First-principles data

Compound & Space group & Case & experimental value & Method & Calculated lowest direct bandgap [eV] \\
\hline
Al$_2$YLaO$_6$ & #121 & +1.6% uniaxial strain along [100], other dimensions held & - & WC & 3.608 \\
B$_3$Sb$_2$As & #44 & - & - & HSE06@PBE & 1.891 \\
Al$_2$GaN$_3$ & #186 & - & Al2GaN3 (alloy, P63mc): band gap 4.87 eV (film, optical transmittance and reflectance) & HSE06 & 4.341 \\
Zn$_2$CdMgS$_4$ & #156 & - & - & PBEsol & 1.619 \\
HgPbSeTe & #186 & +2.4% biaxial strain in the (0001) plane & - & HSE06 & 0.816 \\
GaSe (gallium(II) selenide) & - & two-dimensional structure, +1% biaxial strain in its plane & - & LDA & 2.044 \\
NbScSr$_2$O$_6$ & #25 & - & - & HSE06 & 2.812 \\
AlSb (aluminum antimonide) & - & - & smallest direct gap 2.22 eV (300 K) & B3LYP & 2.933 \\
BaF2 & Fm-3m & on the lattice of SrF2 & unstrained BaF2 (fluorite, Fm-3m): smallest direct gap 11.0 eV (single crystal, Γ15-Γ1 interband transition, above exciton peak, reflection spectra) & GW (G₀W₀@PBE) & 10.43 \\
AlInO$_3$ & #12 & - & - & rSCAN & 2.870 \\
CuAu-I InAlAs$_2$ & - & +2.4% biaxial strain in the (001) plane & - & HSE06@PBE & 1.308 \\
macedonite (PTO) & - & on the lattice of BaTiO3 & - & HSE06 & 3.234 \\